Simulation summary

Crystal	Space group	System	measured	Theory	Remark	Result
orthorhombic Na2GeS3	Cmc21	-	-	r2SCAN	doubtful	m_e* 0.54 m0
zincblende ZnS	F-43m	-1% biaxial strain in the (111) plane	-	LDA	-	E_strained − E_unstrained 1.937 meV atom⁻¹; average in-plane stress (tensile positive) -1.712 GPa
LiCaMg2	P4/mmm	+2.4% biaxial strain in the (001) plane	-	PBE	without LO-TO splitting	highest Γ-point phonon frequency 285 cm-1
cinnabar HgTe	-	at 4 GPa	HgTe (F-43m) at ambient pressure: volume = 33.85 Å³/atom (diffraction)	MACE-MPA-0 (machine-learned potential)	-	volume 29.4 Å^3/atom
monoclinic SiO2	C2/c	-1.5% uniaxial strain along [100]	-	PET-OMAD-S+D3(BJ) (machine-learned potential)	-	E_strained − E_unstrained 0.707 meV atom⁻¹; uniaxial stress (+ tensile, − compressive) -1.092 GPa
rhombohedral SnCdSe2	R3m	-	-	PBEsol	-	isotropic aggregate V_S 1.536 km/s; θ_D^el 168.5 K
NiAs-type NiBi	P63/mmc	-	a = 4.07, c = 5.34 Å (NiAs type, 55 at% Ni)	PBEsol	-	density ρ 11.78 g/cm^3; mean nearest-neighbor separation 2.642 Å; unit-cell parameter a 4.107 Å; lattice parameter c 5.168 Å; Bi-site bond length averaged over the 6 nearest neighbours 2.700 Å
orthorhombic SiC	Imm2	-	SiC (α (hexagonal), P63mc): density = 3.217 g/cm³	PBE	-	unit-cell parameter a 3.114 Å; lattice parameter b 15.34 Å; lattice parameter c 4.624 Å; density ρ 3.015 g/cm^3; mean nearest-neighbor separation 1.782 Å; shortest interatomic distance involving Si 1.897 Å
rhombohedral Ga5As2Sb3	R3m	-	-	PET-OMAD-S (machine-learned potential)	-	volume 26.2 Å^3/atom
tetragonal Zr3Nb2C5	I4/mmm	at 10 GPa	-	PBE	-	volume 11.8 Å^3/atom
NbSeSCl2	-	2D sheet	-	PBE0@PBE	-	ionisation energy 5.93 eV
rhombohedral Mg2PCl	R3m	-	-	PBE	-	C33 23.36 GPa; C44 9.26 GPa
L10 PtFe	-	-	volume = 13.70 Å³/atom (diffraction)	PBE	-	volume 14.1 Å^3/atom
orthorhombic HgZnO2	Cmmm	+2.4% uniaxial strain along [100]	-	MACE-MPA-0 (machine-learned potential)	-	volume 16.1 Å^3/atom
GaAlB2N4	Cm	+1.5% uniaxial strain along [001]	-	TPSS	-	calculated minimum direct energy gap 3.803 eV
tetragonal V3Au2Zn	I-42d	-	-	PBE	-	net spin moment 0.00 Bohr magnetons per atom
hexagonal InS	P63/mmc	on the lattice of InSe	unstrained InS (orthorhombic, Pnnm): electron mass = 0.4 m_e	LDA (VWN)	doubtful: the gap is so narrow that the bands may be inverted	m_e* 0.09 m0
GeSi2O6	C2	-	-	MACE-MPA-0+D3(BJ) (machine-learned potential)	-	formation energy -2.60 eV atom⁻¹
cubic MoN	F-43m	-	MoN (hexagonal): density = 9.2 g/cm³ (298 K)	r2SCAN	-	density ρ 7.364 g/cm^3; mean nearest-neighbor separation 2.004 Å; unit-cell parameter a 4.629 Å; shortest interatomic distance involving Mo 2.004 Å
Hf2Se3S	-	2D sheet	-	PBEsol	-	unit-cell parameter a 3.685 Å; lattice parameter b 6.366 Å; mean nearest-neighbor separation 2.592 Å; thickness between the outermost atoms 3.188 Å; shortest Se–neighbor distance in the first coordination shell 2.652 Å; longest center-to-vertex distance in the Se coordination polyhedron 2.669 Å
monoclinic Cs4P3Cl3	Cm	-	-	PBEsol	-	calculated band gap 0.58 eV
tetragonal Li8MgMn3Ir4	P-42m	-	-	PBE	-	unit-cell parameter a 5.927 Å; lattice parameter c 6.238 Å
tetragonal HgZnSiTe4	I-4	-	-	PBE	-	lowest q = 0 optical phonon frequency ν_opt (minus sign if imaginary) 38.53 cm-1
Cu3Au-type MnPt3	-	at 12 GPa	MnPt3 (Cu3Au type, Pm-3m) at ambient pressure: ordered moment = 3.6 μB (for Mn, 77 K, neutron diffraction and magnetization)	r2SCAN	-	density of states within about 0.2 eV of the Fermi energy 0.662 states/eV per atom; average Fermi velocity 5.004 10⁵ m/s; spin polarization P close to the Fermi level 23.68 %; maximum local spin moment 3.985 μB